Within r²SCAN+U, MoTa₂O₆ (space group P-31m) is found to have a V/N of 11.9 Å³ per atom.
Within DFT (PBEsol), Hf4Ge2Si4SbTe (space group Amm2) is found to have a V/N of 18.1 Å³ per atom.
Experiment gives La2O3 (Ia-3) a volume of 18.62 Å³/atom (diffraction). lanthanum oxide (space group C2/m) was studied in DFT (r2SCAN), where its V/N equals 19.8 Å³ per atom.
Within hybrid DFT (HSE06), Sc2TiO5 (space group Cmc21) is found to have a V/N of 12.4 Å³ per atom.
EuBe3O4 (space group P-62c) was studied in DFT (r2SCAN), where its V/N equals 10.1 Å³ per atom.
Ir₄LuB₄ (space group P4₂/nmc) was studied in DFT (r2SCAN), where its V/N equals 11.8 Å³ per atom.
Sc₅As₂ (space group Cmcm) was studied in DFT (r2SCAN), where its V/N equals 20.5 Å³ per atom.
Within r²SCAN+rVV10, KPrSe2 (space group R-3m) is found to have a V/N of 31.0 Å³ per atom.
Within r²SCAN+rVV10, Lu2Y2C3 (space group I213) is found to have a V/N of 16.4 Å³ per atom.
In₄Y₂O₉ (space group P-3c1) was studied in DFT (r2SCAN), where its V/N equals 13.3 Å³ per atom.
Sn2Nb2O7 (space group Iba2) was studied in DFT (r2SCAN), where its V/N equals 14.4 Å³ per atom.
Within DFT (r2SCAN), Lu₂O₄ (space group C2/m) is found to have a V/N of 12.1 Å³ per atom.